DFT results

We ran DFT-PBEsol on an Ag_Ni center (site 2 of 3) in Ni₃Pt₄ [Cm, monoclinic] (doped with 8.33% silver) and found that its D(E) averaged from about 0.4 eV below to about 0.4 eV above EF is 1.430 states/eV per atom, its DOS spin polarization near EF is -38.47 %, its total magnetic moment per cell is 11.32 μ_B and its highest spin magnetic moment among all atomic sites is 0.782 μ_B.

When Ca₂AsCl [P3m1, trigonal] ((0001) biaxial strain ε∥ = +1.5%, ordered-cell indexing) is calculated with DFT-PBEsol, the cell length a is 4.377 Å and the lattice parameter c is 7.151 Å.

We ran DFT (r2SCAN) on an atomically thin sheet of ordered PbSe₀.₁₂₅S₀.₈₇₅ and found that its E_vac − E_CBM is 2.58 eV.

When an atomically thin sheet of alpha-germanium selenide [Pnma, orthorhombic] (2L) is calculated with hybrid DFT (HSE06), the E_vac − E_CBM is 3.30 eV. When GeSe (Pnma) is measured, the electron affinity is 4.27 eV (ionisation energy less the band gap).

When sodium trisulfide (Na₂S₃) [Cmc2₁, orthorhombic] is calculated with GW (G₀W₀@PBE), the calculated bandgap energy is 2.45 eV.

When cubic strontium fluoride(111) surface [Fm3̄m, cubic] (6.6 Å thick) is calculated with HSE06@PBE, the E_vac − E_CBM is 1.12 eV.

When CoFe₂Mn [P4mm, tetragonal] is calculated with MEAM (force field), the lowest zone-centre optic mode frequency (negative when imaginary) is 198.3 cm⁻¹.

We ran DFT (r2SCAN) on ordered Si₁.₅Ge₀.₅C(100) surface [Imm2, orthorhombic] (9.6 Å thick) and found that its calculated bandgap energy is 0.72 eV.

When TiSi₃C₄ [P3m1, trigonal] is calculated with PET-OMAD-S+D3(BJ) (machine-learned potential), the elastic constant C44 is 68.34 GPa, the Poisson's ratio (Voigt–Reuss–Hill average) is 0.269, the longitudinal acoustic velocity (polycrystalline average) is 10.02 km s⁻¹, the shear sound speed (polycrystalline) is 5.636 km s⁻¹ and the elastic Debye temperature θD is 845.2 K.

When ordered In₀.₅Ga₀.₅P₀.₅As₀.₅ [R3m, rhombohedral] is calculated with DFT-PBEsol, the average volume per atom is 24.0 Å³ per atom.

When NbLaBa₂O₆(010) surface [C2/m, monoclinic] (12.3 Å thick) is calculated with DFT-PBE, the surface energy σ is 0.91 J/m².

When ordered Ge₀.₂₅Si₀.₇₅O₂ [Cmmm, orthorhombic] is calculated with DFT-PBEsol, the cell length a is 5.988 Å, the b is 6.034 Å and the lattice parameter c is 5.466 Å.

When Fe2PtNi9 [P-3m1] is calculated with DFT-PBE, the B0 is 198 GPa.

When BiSbSeTe₂ [C2/m, monoclinic] is calculated with PET-OMAD-S+D3(BJ) (machine-learned potential), the lowest zone-centre optic mode frequency (negative when imaginary) is 42.95 cm⁻¹.

When ordered Ta₀.₅Nb₀.₅As₀.₂₅P₀.₇₅ [C2, monoclinic] is calculated with optB86b-vdW, the D(E) averaged from about 0.4 eV below to about 0.4 eV above EF is 0.217 states/eV per atom.

We ran DFT (LDA) on a (100) slab of lutetium nickel borocarbide (LuNi₂B₂C) [I4/mmm, tetragonal] (3.4 Å thick) and found that its mean nearest-neighbour distance is 1.779 Å, its distance between the top and bottom atomic planes of the slab is 2.027 Å and its shortest interatomic distance d_min is 1.468 Å.

When Sn3GeHfSiN8 [Pm] is calculated with DFT-PBE (remark: doubtful: the cell and its end members may not have kept one structure), the formation energy referenced to the Pm phases of Sn₃GeSi₂N₈ and Sn₃GeHf₂N₈ is -8.708 meV/atom.

We ran SCAN on Mg substituting for Cu in CaCuP [P63/mmc] (1 in 8) (remark: doubtful: it includes the strain energy of another functional's geometry) and found that its substitution energy is 1.11 eV.

We ran DFT-PBEsol on Ag [Fm-3m] and found that its D(E) averaged from about 0.2 eV below to about 0.2 eV above EF is 0.276 states/eV per atom and its average Fermi velocity is 13.86 10⁵ m/s.

When ordered In₀.₇₅Ga₀.₂₅P(010) surface [Cm, monoclinic] (6.1 Å thick) is calculated with DFT (r2SCAN), the E_vac − E_CBM is 4.59 eV.

We ran DFT (r2SCAN) on cubic SbNa₃(110) surface (5.3 Å thick) and found that its mean nearest-neighbour distance is 3.059 Å, its distance between the top and bottom atomic planes of the slab is 3.053 Å and its shortest interatomic distance d_min is 3.025 Å.

When a Si_Ga center in ordered Ga₀.₅Al₁.₅O₃ [R3, rhombohedral] (substitution level 1/4) is calculated with MACE-MPA-0 (machine-learned potential), the substitution energy is -0.77 eV.

We ran MACE-MPA-0+D3(BJ) (machine-learned potential) on a sheet of W2MoS3Se3 [Cm] (1 layer) and found that its heat of formation is -0.70 eV per atom.

When alpha-chromium(001) surface (9.8 Å thick) is calculated with DFT (r2SCAN) (remark: doubtful), the D(E) averaged from about 0.2 eV below to about 0.2 eV above EF is 0.325 states/eV per atom, the DOS spin polarization near EF is 30.66 % and the highest spin magnetic moment among all atomic sites is 3.027 μ_B.

When ZnPtZr₄(100) surface [C2/m, monoclinic] (21.4 Å thick) is calculated with DFT (LDA), the electron work function is 4.25 eV.

When PbMg(100) surface [Pmma, orthorhombic] (10.7 Å thick) is calculated with DFT (r2SCAN) (remark: doubtful: it includes the strain energy of another functional's geometry), the surface energy σ is 0.37 J/m².

When TaLi₂SbO₆ [R3̄, rhombohedral] is calculated with HSE06@PBE, the calculated bandgap energy is 4.96 eV.

We ran HSE06@PBE on MgKAs(100) surface [P4/nmm, tetragonal] (11.4 Å thick) and found that its E_vac − E_CBM is 2.63 eV.

We ran DFT-PBE on Ca₅Ba [C2/m, monoclinic] and found that its shortest interatomic distance d_min is 3.913 Å.

We ran DFT-PBEsol on α-cadmium sulfate(100) surface (13.0 Å thick) and found that its surface energy σ is 0.39 J/m².

When a neutral V_Y center in MgAgY [P31m, trigonal] (pure-element reservoirs, 27-atom supercell) is calculated with MACE-MPA-0 (machine-learned potential), the formation energy E_f is 0.74 eV.

When Ag substituting for Ru in RuPt [P4/mmm] (under -1.6% of biaxial strain in the (001) plane, 1 in 16) is calculated with DFT (r2SCAN), the D(E) averaged from about 0.4 eV below to about 0.4 eV above EF is 1.182 states/eV per atom.